Computed values

| Crystal | Symmetry | Case | Theory | Remark | Highest zone-center phonon [cm-1] | measured |
|---|---|---|---|---|---|---|
| rock-salt BaSe | Fm-3m | -1% uniaxial strain along [111] | PBEsol | without LO-TO splitting | 109 | unstrained BaSe (Fm-3m): highest zone-centre phonon = 100 cm⁻¹ (infrared reflection TO mode) |
| tetragonal ordered In0.5Al0.5P | P-4m2, tetragonal | - | PBEsol | without LO-TO splitting | 413 | - |
| tetragonal Ga2NAs | P-4m2, tetragonal | - | PET-OMAD-S (machine-learned potential) | without LO-TO splitting | 471 | - |
| GaAlP2 | P-4m2 | - | PET-OMAD-S (machine-learned potential) | without LO-TO splitting | 447 | - |
| rhombohedral PbPtSeTe | R3m, rhombohedral | - | LDA | without LO-TO splitting | 182 | - |
| cubic Hg2S | Pn-3m, cubic | - | PBEsol | without LO-TO splitting | 174 | - |
| fluorite-type ScH2 | Fm-3m | - | PBE | without LO-TO splitting | 1192 | - |
| tetragonal NbAlC | P4/nmm, tetragonal | - | PBEsol | without LO-TO splitting | 611 | - |
| trigonal ZrSiC2 | P3m1, trigonal | - | PBEsol | without LO-TO splitting | 761 | - |
| InP | - | - | PET-OMAD-S (machine-learned potential) | without LO-TO splitting | 295 | highest zone-centre phonon = 305 cm⁻¹ (zinc blende, single crystal, 300 K, Raman scattering) |
| hexagonal Ni3Cu3Sn2 | P-6m2, hexagonal | - | MACE-MPA-0 (machine-learned potential) | without LO-TO splitting | 212 | - |
| ilmenite-type MgGeO3 | - | pressure: 4 GPa | PBEsol | without LO-TO splitting | 706 | MgGeO3 (R-3) at ambient pressure: highest zone-centre phonon = 722 cm⁻¹ (powder, Raman and infrared spectroscopy) |